{"formula": "In2SeS", "sg": "Pm", "xc": "PBE+D3(BJ)", "calculated smallest direct gap [eV]": 0.519}
{"formula": "Mo2S2SeTe", "sg": "P3m1, no. 156", "xc": "DFT-LDA", "calculated widest gap near the Fermi level [eV]": 0.289, "calculated gap between filled and empty levels [eV]": 0.289}
{"formula": "SnGeO4(100) surface", "sg": "Cmmm, no. 65", "case": "16.3 Å thin film", "xc": "DFT (PBEsol)", "remark": "doubtful: it includes the strain energy of another functional's geometry", "surface energy [J/m²]": 1.17}
{"formula": "CrO3", "sg": "Ama2, no. 40", "case": "neutral O-site vacancy (site 2 of 3), 32 atoms per supercell", "xc": "r2SCAN+rVV10", "mean outward shift of the defect site's first shell of neighbours [Å]": 1.147, "largest shift of a host atom [Å]": 1.148}
{"formula": "CuAg2TaS2Te2", "sg": "Cmm2, no. 35", "xc": "DFT (PBE)", "volume [Å³ per atom]": 28.4}
{"formula": "LaLuO3", "sg": "P3m1", "case": "(11-20) surface, 7.5 Å film", "xc": "DFT (PBE)", "electron affinity [eV]": 1.37}
{"formula": "B2 AuMg", "sg": "Pm-3m", "case": "neutral Mg-on-Au antisite, 32-atom cell, Au-rich", "xc": "PET-OMAD-S (machine-learned potential)", "formation energy [eV]": 2.08}
{"formula": "NbAs2", "sg": "C2/m, no. 12", "expt.": "volume 18.01 Å³/atom (295 K, diffraction)", "xc": "DFT-LDA", "volume [Å³ per atom]": 17.3}
{"formula": "Hf2S2SeTe", "sg": "Pm, no. 6", "xc": "rev-vdW-DF2", "remark": "doubtful", "density of states within about 0.2 eV of the Fermi level [states/eV per atom]": 0.092}
{"formula": "NbSe2", "sg": "P63/mmc, no. 194", "expt.": "a = 3.44 Å, density 6.3 g/cm³ (hexagonal, 298 K)", "xc": "PBE+D3(BJ)", "lattice constant a [Å]": 3.419, "lattice constant c [Å]": 12.55, "density [g/cm³]": 6.559, "mean distance to the nearest neighbour [Å]": 2.591, "mean spacing of the layers [Å]": 6.273}
{"formula": "MgGeN2(10-10) surface", "sg": "R-3m, no. 166", "case": "5.1 Å thin film", "xc": "DFT (PBEsol)", "mean distance to the nearest neighbour [Å]": 1.845, "distance between the film's outermost nuclei [Å]": 7.650, "shortest distance between two atoms [Å]": 1.730}
{"formula": "Ta2VC3(10-10) surface", "sg": "P-3m1, no. 164", "case": "8.1 Å thin film", "xc": "DFT (PBE)", "work function [eV]": 4.17}
{"formula": "Janus SnSSe", "sg": "P3m1, no. 156", "case": "2D sheet, number of layers: 3", "xc": "PBE+D3", "remark": "doubtful", "electron affinity [eV]": 5.56}
{"formula": "HfNbZr2Ti2N6", "sg": "Pm, no. 6", "case": "vanadium-for-Zr substitution (site 1 of 2), substitution level 1/4", "xc": "DFT (PBEsol)", "substitution energy [eV]": 1.69}
{"formula": "ZrSn2S6", "case": "neutral Sn-site vacancy in a sheet, 27 atoms per supercell", "xc": "DFT (PBE)", "remark": "doubtful", "ionization potential [eV]": 6.23}
{"formula": "Hg(11-20) surface", "sg": "P63/mmc, no. 194", "case": "21.1 Å thin film", "xc": "r2SCAN+D3(BJ)-ATM", "surface energy [J/m²]": 0.32}
{"formula": "GeBi2Sb2Te7", "sg": "P3m1", "case": "neutral Sb-on-Ge antisite, 48-atom cell", "xc": "rVV10", "mean outward shift of the defect site's first shell of neighbours [Å]": 0.066, "largest shift of a host atom [Å]": 0.110}
{"formula": "Ti2SiGe", "sg": "C2/m", "case": "As substituting for Si, 14.3% As", "xc": "r2SCAN meta-GGA", "density of states within about 0.4 eV of the Fermi level [states/eV per atom]": 0.555}
{"formula": "Bi2SbSe3", "sg": "P-3m1, no. 164", "case": "Pb-for-Sb substitution, substitution level 1/4", "xc": "MS2", "remark": "doubtful: it includes the strain energy of another functional's geometry", "substitution energy [eV]": -0.80}
{"formula": "GaBSb2(11-20) surface", "sg": "P3m1, no. 156", "case": "6.0 Å thin film", "xc": "PET-OMat-S (machine-learned potential)", "surface energy [J/m²]": 0.28}
{"formula": "TiRuGe2O8", "sg": "Imm2, no. 44", "xc": "DFT (PBEsol)", "volume [Å³ per atom]": 10.1}
{"formula": "NiAgIn", "sg": "P3m1", "case": "(11-20) surface, 8.9 Å film", "xc": "r2SCAN meta-GGA", "density of states within about 0.2 eV of the Fermi level [states/eV per atom]": 0.487}
{"formula": "ZrO2", "case": "(100) film, about 7 Å thick", "xc": "HSEsol", "calculated smallest direct gap [eV]": 5.035}
{"formula": "Ga2Al2GeO8", "sg": "C2/m", "case": "neutral Ga-on-Al antisite, 26-atom cell", "xc": "DFT (PBEsol)", "mean outward shift of the defect site's first shell of neighbours [Å]": 0.054, "largest shift of a host atom [Å]": 0.069}
{"formula": "VW2Si6(001) surface", "sg": "Immm, no. 71", "case": "19.0 Å thin film", "xc": "MACE-MPA-0 (machine-learned potential)", "surface energy [J/m²]": 2.55}
{"formula": "Sb2SeTe2", "sg": "Pm, no. 6", "case": "2D sheet, number of layers: 2", "xc": "r2SCAN meta-GGA", "remark": "doubtful", "electron affinity [eV]": 4.55}
{"formula": "Nowotny–Juza LiZnP", "case": "Mg-for-Li substitution, substitution level 1/16", "xc": "r2SCAN meta-GGA", "lattice constant a [Å]": 5.725, "mean distance from the doped site to its 4 nearest neighbours [Å]": 2.500, "change in volume per atom [%]": 1.129}
{"formula": "TiO2(010) surface", "sg": "Pnma, no. 62", "case": "7.5 Å thin film", "expt.": "TiO2 (rutile, P42/mnm): mean surface energy 2.2 J/m² (anhydrous surface)", "xc": "DFT (PBEsol)", "remark": "doubtful: it includes the strain energy of another functional's geometry", "surface energy [J/m²]": 0.44}
{"formula": "Zr2SnGeO8", "sg": "I-42m, no. 121", "xc": "MACE-MPA-0+D3(BJ) (machine-learned potential)", "formation energy [eV per atom]": -2.70}
{"formula": "TaMo3S6Se2", "sg": "Pm, no. 6", "case": "N-for-S substitution (site 2 of 6), substitution level 1/12", "xc": "r2SCAN+D3(BJ)", "substitution energy [eV]": 1.39}
{"formula": "Si7C", "sg": "P-43m, no. 215", "xc": "Tersoff (force field)", "energy of mixing from C and Si in the Fd-3m structure [meV/atom]": -33.45}
{"formula": "RuIrNiCu", "sg": "Pmm2, no. 25", "xc": "DFT (PBE)", "density of states within about 0.2 eV of the Fermi level [states/eV per atom]": 1.017, "mean Fermi velocity [10⁵ m/s]": 2.999, "shear modulus (Hill average) [GPa]": 109.9, "Young's modulus (Hill average) [GPa]": 285.8, "Poisson's ratio (Hill average)": 0.300, "longitudinal speed of sound in a polycrystal [km/s]": 5.369}